SiP [R3m]; HSE12s; calculated Eg (direct) 2.664 eV; vs measured: SiP (Cmc21): band gap 1.71 eV
ScInW2O8 [P-3m1], at 4 GPa; DFT-HSE06; calculated Eg (direct) 3.706 eV
Cd5 Se3 Te2 [Imm2, orthorhombic]; TASK; calculated Eg (direct) 1.755 eV; vs measured: CdSe0.6Te0.4 (hexagonal, P63mc): band gap 1.55 eV (film, optical absorption)
Cd1 Se1 Te3 Zn3 [R3m, rhombohedral]; DFT (LDA); calculated Eg (direct) 0.631 eV
Cl6 Cs2 Li1 Rh1 [P-3m1, trigonal]; DD-RSH-CAM; calculated Eg (direct) 6.026 eV
Ba1 Bi1 Li1 [P6_3/mmc, hexagonal]; evGW0@r²SCAN; calculated Eg (direct) 1.296 eV
Ge1 I4 Si3 Te4 [P1, triclinic], under biaxial strain of -1.5% in the (010) plane; HSE06+D3(BJ); calculated Eg (direct) 1.308 eV; strain energy 1.802 meV/atom; mean biaxial stress (tension positive) -0.621 GPa
Ag4 Cs1 K1 Rb2 S4 [C2/m, monoclinic], under biaxial strain of +1% in the (100) plane; GW (G0W0@r²SCAN); calculated Eg (direct) 1.293 eV
As2 Na1 Rb1 Zn2 [P-3m1, trigonal], lattice fixed to that of RbNaZn2P2; GW (G0W0@HSE06); calculated Eg (direct) 1.493 eV
chalcopyrite GaAlN2; DFT (LDA); calculated Eg (direct) 3.031 eV
lithium thioindate [P-3m1, trigonal]; DFT-r2SCAN; calculated Eg (direct) 2.884 eV; vs measured: LiInS2 (orthorhombic wurtzite-type (beta-NaFeO2 type), Pna21): band gap 3.57 eV (single crystal, 300 K, optical absorption edge)
Al2 As1 P1 [R3m, rhombohedral], under biaxial strain of +0.75% in the (0001) plane; DFT-HSE06; calculated Eg (direct) 2.969 eV
wurtz-kesterite copper zinc silicon sulfide, under biaxial strain of +1.5% in the (001) plane; DFT-r2SCAN; calculated Eg (direct) 2.018 eV; vs measured: unstrained Cu2ZnSiS4 (wurtz-stannite, Pmn21): smallest direct gap 3.32 eV (300 K)
2-MnP4 [P-1]; DD-RSH-CAM; calculated Eg (direct) 2.049 eV; vs measured: MnP4 (monoclinic 8-layer (8L), C2/c): band gap 0.28 eV (single crystal, thermal gap, twice the resistivity activation energy, resistivity vs temperature)
Mg1 Se3 Sr2 [P-3m1, trigonal]; DD-r²SCANH; calculated Eg (direct) 4.026 eV
Cd3 Hg1 S2 Se2 [R3m, rhombohedral]; DFT-HSE06; calculated Eg (direct) 0.965 eV
As1 Ga2 In3 P4 [Imm2, orthorhombic], (001)-plane biaxial strain: -1.5%, cell clamped out of plane; DFT-HSE06; calculated Eg (direct) 1.506 eV; strain energy 5.679 meV/atom; mean biaxial stress (tension positive) -2.611 GPa
gallium oxide [Pbcn, orthorhombic], under biaxial strain of +1% in the (100) plane; r²SCAN+D3(BJ)-ATM; calculated Eg (direct) 3.229 eV; vs measured: unstrained Ga2O3 (β, C2/m): smallest direct gap 4.9 eV (ARPES)
Al5 As1 P4 [Imm2, orthorhombic]; DFT-PBEsol; calculated Eg (direct) 1.285 eV
Hg1 S2 Se3 Zn4 [R3m, rhombohedral]; DFT-PBEsol; calculated Eg (direct) 0.751 eV
Ag2 Ge1 S2 Te2 Zn1 [Fmm2, orthorhombic]; DFT-HSE06; calculated Eg (direct) 0.393 eV
Cs1 S2 Sc1 [P6_3/mmc, hexagonal], -1.5% uniaxial strain parallel to [1-100]; rVV10; calculated Eg (direct) 2.317 eV
MgZrF6 [Fm-3m]; MGGAC; calculated Eg (direct) 7.734 eV
Ba3 Lu4 O9 [R3, rhombohedral], (10-10)-plane biaxial strain: +2.4%, cell clamped out of plane; DFT-HSE06; calculated Eg (direct) 4.806 eV; vs measured: unstrained Ba3 Lu4 O9 (R3): band gap 5.64 eV (powder, diffuse reflectance)
BeZn2S3 [Imm2]; M06-2X; calculated Eg (direct) 6.691 eV
Hf2 S10 Sn3 [P-3m1, trigonal]; HSE06+D3(BJ); calculated Eg (direct) 2.500 eV
Na2 Rb1 S3 Sb1 Se1 [Cm, monoclinic], lattice fixed to that of CsNa2SbSeS3; DFT-HSE06; calculated Eg (direct) 3.217 eV
Ca2 Hf3 O8 [C2/m, monoclinic], +1.5% shear deformation between [100] and [010]; DFT-r2SCAN; calculated Eg (direct) 4.884 eV
Au1 In1 Zr1 [F-43m, cubic]; DFT-HSE06; calculated Eg (direct) 0.886 eV
Cl6 Na1 Rb2 Sc1 [Fm-3m, cubic], lattice fixed to that of Rb2NaAlCl6; evGW0@r²SCAN; calculated Eg (direct) 8.114 eV; median ħω of optical transitions 14.61 eV
Ca5 Se4 Te1 [I4/m, tetragonal], under biaxial strain of -3% in the (001) plane; WC; calculated Eg (direct) 2.208 eV
In2GaAlAs4 [Cm]; evGW0@r²SCAN; calculated Eg (direct) 1.034 eV